BaSr3C8 [C2]
functional: optB88-vdW
remark: doubtful: it includes the strain energy of another functional's geometry
energy of mixing from BaC2 and SrC2 in the C2/c structure: 4.961 meV/atom

Bi1 O6 Pb1 Pt1 [P312], +2.4% (0001) biaxial strain
functional: HSE
lowest optical phonon at the zone centre (negative if imaginary): 81.45 cm⁻¹

Rh2 Ta1 [Cmmm]
functional: HSE
lowest optical phonon at the zone centre (negative if imaginary): 83.05 cm⁻¹

MgO [Fm-3m], +0.5% uniaxial strain along [111]
functional: rigid-ion Morse (force field)
volume: 10 Å³/atom
experiment: unstrained MgO (Fm-3m): volume = 9.34 Å³/atom (300 K, diffraction)

Cd1 Mg2 Se2 Te1 [Cmc21], -3% strain applied along the [100] axis
functional: r²SCAN
computed smallest direct gap: 2.354 eV

CuAuIn2 [P4/mmm], at 10 GPa
functional: r2SCAN-L
remark: doubtful
mean Fermi velocity: 10.08 10⁵ m/s

Al1 Rb1 Si1 [P-6m2]
functional: PET-OMAD-S (machine-learned potential)
remark: without LO-TO splitting
top optical phonon: 419 cm-1

Br2 Ca3 I1 P1 [P4/mmm]
functional: SevenNet-0 (machine-learned potential)
elastic constant C44: 13.28 GPa
Poisson's ratio (Hill average): 0.291
longitudinal speed of sound in a polycrystal: 4.512 km/s
transverse speed of sound in a polycrystal: 2.448 km/s
elastic Debye temperature: 258.3 K

Nb2TaMo [Pmmm], on the lattice of Nb2WMo
functional: r²SCAN
density of states within about 0.2 eV of the Fermi level: 1.095 states/eV per atom
mean Fermi velocity: 5.626 10⁵ m/s

MgTiPdIn [P4mm]
functional: r²SCAN
computed band gap: 0.0 eV

ordered InP0.75Sb0.25 [R3m]
functional: GFN1-xTB (tight binding)
volume: 28 Å³/atom

KLi2VO4 [I-42m]
functional: GGA-PBEsol
static permittivity: 8